Computed values

r²SCAN run on high cristobalite (silicon(IV) oxide) finished: EFG V_zz (Si) = 0.00 ×10²¹ V/m², EFG V_zz (O) = 10.2 ×10²¹ V/m², (V_xx − V_yy)/V_zz at the O site = 0.00, O quadrupolar coupling constant C_Q (absolute value) = 6.30 MHz, highest O NQR frequency = 1.89 MHz [lab value: SiO2 (P41212): field gradient asymmetry = 0.125 (for O), quadrupole coupling = 5.3 MHz (for O, for ¹⁷O)]
r²SCAN run on triclinic Na₄SeO₅ [P1̄] finished: average volume per atom = 12.1 Å³ per atom
r²SCAN run on MgRh2Sb [I4/mmm] finished: bare intraband plasma frequency ħω_p = 5.42 eV, minimum unscreened ħω_p over polarizations = 3.86 eV, lowest plasmon energy = 16.94 eV, percentage of solar radiation absorbed by an opaque slab = 45 %, visible light transmission (VLT) through a 10 nm film = 32 %, hyperbolic window width = 0.00 eV
r²SCAN run on hexagonal TmMn₆Ga₂Sn₄ [P6/mmm] finished: EFG V_zz (Mn) = -4.31 ×10²¹ V/m², (V_xx − V_yy)/V_zz at the Mn site = 0.45, Mn quadrupolar coupling constant C_Q (absolute value) = 34.4 MHz, highest Mn NQR frequency = 9.95 MHz, EFG V_zz (Ga) = -8.53 ×10²¹ V/m², (V_xx − V_yy)/V_zz at the Ga site = 0.39
r²SCAN run on monoclinic Li₂Ga₂Se₃S [C2] finished: calculated min. direct gap = 2.89 eV
r²SCAN run on rhombohedral SrIrPd₂Ga₄ [R3̄m] finished: number of 5d electrons per iridium atom in filled states = 8.1, occupied Ir 5d band center relative to the Fermi level = -3.13 eV, number of 4d electrons per palladium atom in filled states = 9.3, occupied Pd 4d band center relative to the Fermi level = -3.59 eV, number of 4s electrons per gallium atom in filled states = 1.2, occupied Ga 4s band center relative to the Fermi level = -6.70 eV
r²SCAN run on monoclinic KAcPtO₃ [C2/m] finished: d_NN(Pt–O) = 2.03 Å, d_NN(Ac–O) = 2.48 Å, d_NN(K–O) = 2.81 Å
r²SCAN run on trigonal Sc₃Sb₂S [P3̄m1] finished: imaginary dielectric function ε_2 (interband only) at 3 eV = 11, imaginary dielectric function ε_2 (interband only) at 5 eV = 7.4
r2SCAN+rVV10 shifted to the HSE06 gap run on cubic Tl₅GaCl₈ [F4̄3m] finished: n(0) = 1.87, electronic part of the relative permittivity (ε_el) = 3.51, real part of the complex refractive index at 589 nm = 1.93, constringence = 21, E_onset (direct absorption, α = 1/μm) = 4.33 eV, calculated offset of the absorption onset above the band gap = 0.09 eV
r2SCAN+U run on rhombohedral W₂(PO₄)₃ [R3̄] finished: ∂E_g/∂p = 8.3 meV/GPa, calculated slope of E_g versus the natural logarithm of volume = -0.53 eV, calculated change in the smallest direct energy gap per unit volumetric strain = -0.49 eV, fractional change in magnetic moment per fractional change in volume = -0.02, bulk modulus (K) = 64.5 GPa
r²SCAN run on monoclinic TlCuTiSe₃ [P2₁/m] finished: average Bader charge of Tl = 0.62 e, average Bader charge of Cu = 0.35 e, average Bader charge of Ti = 1.71 e, average Bader charge of Se = -0.89 e
r²SCAN run on trigonal Ba₄RhTi₃O₁₂ [P3m1] finished: number of 2p electrons per oxygen atom in filled states = 5.1, occupied O 2p band center relative to the Fermi level = -3.02 eV
r2SCAN+rVV10 run on tetragonal GdOI [P4/nmm] finished: electron effective mass in the ab plane = 2.9 m_0
r²SCAN run on tetragonal Pd₂CuAg [P4/mmm] finished: d_NN(Pd–Ag) = 2.75 Å, d_NN(Pd–Cu) = 2.75 Å
r2SCAN+rVV10 run on monoclinic RhV₂S₆ [C2/m] finished: calculated bandgap = 0.00 eV
r2SCAN+U shifted to the HSE06 gap run on Fe2WO6 [Pbcn] finished: n(0) = 2.42, electronic part of the relative permittivity (ε_el) = 5.87, real part of the complex refractive index at 589 nm = 2.58, double refraction at long wavelengths = 0.088, Δn(589 nm) = 0.118, constringence = 11